DFT (r2SCAN) predicts that FeCo4Ni4 (I4/mmm) has a bulk modulus K of 216 GPa.
In experiments on Li2Si3O7 (Pbcm), the volume is 11.95 Å³/atom (298 K, diffraction). DFT (r2SCAN) gives Li2Si3O7 (Pbcm) a cell volume per atom of 11.9 A^3/atom.
a hydrogen-like model (on r2SCAN+rVV10's band mass) predicts that the point defect F_O in ilmenite-type CdGeO3 (remark: a hydrogen-like estimate) has a HSE06 trap depth of the deepest defect level, relative to the nearest band edge of 0.02 eV and a dopant donor level below the CBM (HSE06) of 0.02 eV.
HSEsol gives KBa15Sn8Te24 (P1) a density of 5.41 g cm⁻³ and an energy above the convex hull of competing phases of 66 meV per atom.
DFT (r2SCAN) predicts that the CaY2O4(100) surface (Fd-3m) has a surface energy σ of 1.08 J/m2.
the study of adsorption in HSE06+D4 (starting from r2SCAN's structures) predicts that the (110) surface of zinc-blende AlAs (F-43m) has a ΔE_ads of O (HSE06-D4) of 0.36 eV, a ΔE_ads of S (HSE06-D4) of -0.25 eV and an E_ads(O) − E_ads(S) (HSE06+D4) of 0.611 eV.
hybrid DFT (HSE06) predicts that CaMgS2 (R-3m) has a computed minimum direct band gap of 4.69 eV.
r2SCAN+rVV10 gives the (10-2) surface of Sc5O7 (C2/m) a surface energy σ of 1.32 J/m2.
DFT (r2SCAN) gives the point defect He_i in HfZr4N (C2/c) a change in total cell magnetisation on addition of one helium atom of 0.00 μB.
DFT (r2SCAN) predicts that the (110) surface of TlF3 (Immm) has a surface energy σ of 0.21 J/m2.
DFT (r2SCAN) predicts that the point defect V_Cu[0] in CuGaSeS (I212121) has a change in total cell magnetization due to one vacancy of 0.00 μB.
DFT (r2SCAN) predicts that YSc5N5 (Cm) has a magnetic moment of 0.00 Bohr magnetons per atom.
DFT (r2SCAN) predicts that the Ta3O2(010) surface (Aem2) has a surface energy σ of 0.75 J/m2.
RPBE gives the (110) surface of Heusler LiNi2Ge (Fm-3m) a *OH adsorption energy ΔE from RPBE of -0.64 eV, an energy of chlorine adsorption with the revised Perdew–Burke–Ernzerhof (RPBE) functional of -1.52 eV and a ΔE(*Cl) − ΔE(*OH) (GGA-RPBE) of -0.879 eV.
DFT (r2SCAN) gives the CoRu3(20-21) surface (P63/mmc) a surface energy σ of 2.89 J/m2.
DFT (r2SCAN) predicts that the (11-1) face of YScO2(O2) (Cm) has a surface energy σ of 0.91 J/m2.
DFT (r2SCAN) predicts that HfWO4 (P-1) has a density of 10.21 g cm⁻³, an energy above the convex hull of competing phases of 111 meV per atom and an E_coh of 7.13 eV atom⁻¹.
DFT (r2SCAN) gives MnP-type NiGe a density of 8.21 g cm⁻³, an energy above the convex hull of competing phases of -38 meV per atom, an E_coh of 4.53 eV atom⁻¹ and a DOS at EF of 0.28 per eV per atom.
r2SCAN+rVV10 gives EuZn2Sn2 (P4/nmm) a density of 7.44 g cm⁻³, an energy above the convex hull of competing phases of 25 meV per atom, an E_coh of 2.96 eV atom⁻¹ and a DOS at EF of 0.20 per eV per atom.
DFT (r2SCAN) gives the (101) surface of Na4PbO4 (P-1) an ionization energy of 4.75 eV.
DFT (r2SCAN) gives Ba8Sr2PdAu3O16 (P-4m2) (remark: the magnetic order is undecided) a maximum local magnetic moment of 0.38 μB, a volume magnetization μ0M of 0.02 T and an energy change from FM to the most stable non-FM ordering of -2 meV per magnetic atom.
DFT (r2SCAN) gives D019 MoRh3 (P63/mmc) a ΔHf of -0.26 eV atom⁻¹.
DFT (r2SCAN) predicts that Y4Ti3SnO14 (R-3m) has a bulk modulus K of 198 GPa.
r2SCAN+rVV10 gives CdAl4As4S (R3m) a G-modulus of 37 GPa and a Young's modulus E of 96 GPa.
DFT (r2SCAN) predicts that the (0001) surface of LaZnPb (P63/mmc) has a surface energy σ of 1.06 J/m2.
DFT (r2SCAN) gives the point defect V_O[0] in GdMo16O44 (R-3) a change in total cell magnetization due to one vacancy of -1.54 μB.
r2SCAN+rVV10 predicts that Pr4C2Br5 (C2/m) has a bulk modulus K of 33 GPa.
r2SCAN+rVV10 predicts that the Pb2SbI(0001) surface (R-3m) has an ionization energy of 4.64 eV.
DFT (r2SCAN) predicts that TaNb2W2 (Cmcm) has a magnetic moment of 0.00 Bohr magnetons per atom.
derived from HSE06, and from the study of doping limits (r2SCAN+rVV10, against HSE06's band edges) gives K2ZnGeTe4 (I-42m) an energy difference between the n-type and p-type doping limits of 1.10 eV.
r2SCAN+rVV10 gives the BaSrBi3(210) surface (Pnna) an E_vac − EF of 3.22 eV.
DFT (r2SCAN) predicts that the point defect V_O[0] in monoclinic HfO2 (P21/c) (O-rich) has a formation enthalpy of 6.77 eV.